{"compound": "BaSrTi2O6", "space_group": "R3m", "system": "+2% biaxial strain in the (0001) plane, other dimensions held", "method": "r2SCANh", "theoretical VBM–CBM gap [eV]": 3.55, "lab value": "Ba0.5Sr0.5TiO3 (alloy, Pm-3m): optical gap 3.96 eV (film)"}
{"compound": "low cristobalite (SiO2)", "method": "PBE", "remark": "doubtful: it includes the strain energy of another functional's geometry", "formation enthalpy [eV atom⁻¹]": -2.64, "lab value": "formation enthalpy -909.5 kJ/mol (α-cristobalite, 298 K)"}
{"compound": "Zr2PtNiSn2", "space_group": "R3m", "method": "PBE", "hole eff. mass (directional harmonic avg.) [m0]": 0.615}
{"compound": "MgCd2BeTe4", "space_group": "Cm", "method": "LDA", "remark": "doubtful: it includes the strain energy of another functional's geometry", "formation enthalpy [eV atom⁻¹]": -0.41}
{"compound": "NaTaS3", "space_group": "R3m", "system": "at 2 GPa", "method": "PBEsol", "volume [Å³ per atom]": 21.6}
{"compound": "Li2Cr3NbO8", "space_group": "R-3m", "method": "revPBE", "remark": "not the ground state", "hole eff. mass (directional harmonic avg.) [m0]": 2.124, "highest spin magnetic moment among all atomic sites [Bohr magnetons]": 2.807}
{"compound": "delafossite ScCuO2", "space_group": "R-3m", "system": "at 6 GPa", "method": "LDA", "theoretical minimum vertical band gap [eV]": 2.131, "lab value": "ScCuO2 (3-layer polytype, R-3m) at ambient pressure: optical gap 3.88 eV (powder, UV-vis absorption spectra)"}
{"compound": "Ba2Sc4ZrNbO12", "space_group": "Pm", "method": "MACE-MPA-0 (machine-learned potential)", "lowest optical-branch frequency at the BZ center (negative for an imaginary mode) [cm⁻¹]": 70.45}
{"compound": "AlBNSb", "space_group": "R3m", "system": "on the lattice of AlBNAs", "method": "PBE+SOC", "D(E) averaged from about 0.2 eV below to about 0.2 eV above EF [states/eV per atom]": 0.138}
{"compound": "LuH3O3", "space_group": "P63", "method": "PBE", "electron band mass [m0]": 0.46}
{"compound": "K3Ta2NbO9", "space_group": "P4/mmm", "system": "+6.75% shear strain between [100] and [001]", "method": "PBE", "electron band mass [m0]": 0.39}
{"compound": "Ga2O3", "space_group": "R-3c", "system": "on the lattice of Al2O3", "method": "r2SCAN", "elastic tensor component C33 [GPa]": 529.3, "elastic tensor component C44 [GPa]": 136.0}
{"compound": "YbScSi2", "space_group": "Amm2", "method": "PBE", "volume [Å³ per atom]": 20.5}
{"compound": "Cu4In3AlO8", "space_group": "P2/m", "method": "PBEsol", "remark": "without LO-TO splitting", "ω_max(Γ) [cm⁻¹]": 733}
{"compound": "MnFeGa2F10", "space_group": "C2/m", "method": "PBE", "remark": "without LO-TO splitting", "ω_max(Γ) [cm⁻¹]": 580}
{"compound": "PbSnTe2", "space_group": "P4/mmm", "method": "TPSS", "volume [Å³ per atom]": 33.8}
{"compound": "HCdOCl", "space_group": "P63mc", "method": "GW (G0W0@PBE)", "theoretical VBM–CBM gap [eV]": 4.26}
{"compound": "GaSb3SeTe5", "system": "nanosheet", "method": "HSEsol", "remark": "doubtful", "VBM depth below vacuum [eV]": 5.18}
{"compound": "AlB2N3", "space_group": "Cm", "system": "+1% uniaxial strain along [001]", "method": "PBE", "remark": "without LO-TO splitting", "ω_max(Γ) [cm⁻¹]": 1279}
{"compound": "In2SeS", "space_group": "Pmn21", "method": "LDA", "remark": "doubtful: it includes the strain energy of another functional's geometry", "formation enthalpy [eV atom⁻¹]": -0.54}
{"compound": "PbRuO4", "space_group": "Cmmm", "method": "PBEsol", "D(E) averaged from about 0.4 eV below to about 0.4 eV above EF [states/eV per atom]": 0.447, "highest spin magnetic moment among all atomic sites [Bohr magnetons]": 0.967}
{"compound": "K3TaO8", "space_group": "I-42m", "system": "+1.5% biaxial strain in the (001) plane", "method": "r2SCAN+D3(BJ)-ATM", "volume [Å³ per atom]": 15.1}
{"compound": "rock-salt SnP", "system": "-4.5% uniaxial strain along [001]", "method": "vdW-DF2", "lowest optical-branch frequency at the BZ center (negative for an imaginary mode) [cm⁻¹]": -105.4}
{"compound": "ReSeTe", "space_group": "Pm", "method": "PBE+D3(BJ)", "formation enthalpy [eV atom⁻¹]": -0.10}
{"compound": "Cd2SSe", "space_group": "P3m1", "system": "P3m1 order with 33% unlike pairs", "method": "MACE-MPA-0 (machine-learned potential)", "formation enthalpy [eV atom⁻¹]": -0.64}
{"compound": "cubic spinel CdIn2O4", "method": "mBJ", "theoretical VBM–CBM gap [eV]": 2.89}
{"compound": "Li2H2OTe", "space_group": "Pm", "method": "PBE+D3(BJ)", "d_avg (Te site to first-shell neighbours) [Å]": 1.699}
{"compound": "MoW2N3", "space_group": "P-62c", "system": "+1% biaxial strain in the (11-20) plane", "method": "PBEsol", "lattice parameter a [Å]": 4.960, "unit-cell edge length c [Å]": 5.777, "crystal density [g/cm³]": 13.76, "relative change in the (11-20) interplanar spacing [%]": -0.704}
{"compound": "La2O2Te", "space_group": "I4/mmm", "method": "PBE", "volume [Å³ per atom]": 22.6, "lab value": "volume 22.26 Å³/atom (diffraction)"}
{"compound": "rhombohedral Sb", "space_group": "R-3m", "system": "-0.75% uniaxial strain along [0001]", "method": "PBE", "lattice parameter a [Å]": 4.383, "unit-cell edge length c [Å]": 11.40, "crystal density [g/cm³]": 6.394, "average nearest-neighbor distance [Å]": 2.955, "minimum first-shell distance around Sb [Å]": 2.955, "longest Sb–neighbour distance in the first coordination sphere [Å]": 2.955, "lab value": "unstrained Sb (A7, R-3m): a = 4.308 Å (298 K, hexagonal axes); unstrained Sb (grey, R-3m): density 6.68 g/cm³ (293 K)"}
{"compound": "GaAlAsSb", "space_group": "P3m1", "method": "PBEsol", "elastic tensor component C33 [GPa]": 126.9, "elastic tensor component C44 [GPa]": 27.17, "isotropic Poisson ratio (VRH)": 0.263, "Vickers hardness (empirical model) [GPa]": 5.151, "polycrystalline P-wave velocity [km s⁻¹]": 4.772, "transverse acoustic velocity vT in polycrystalline form [km s⁻¹]": 2.705}
{"compound": "MnVO3", "space_group": "R-3", "system": "at 3 GPa", "method": "PBE", "theoretical VBM–CBM gap [eV]": 0.00}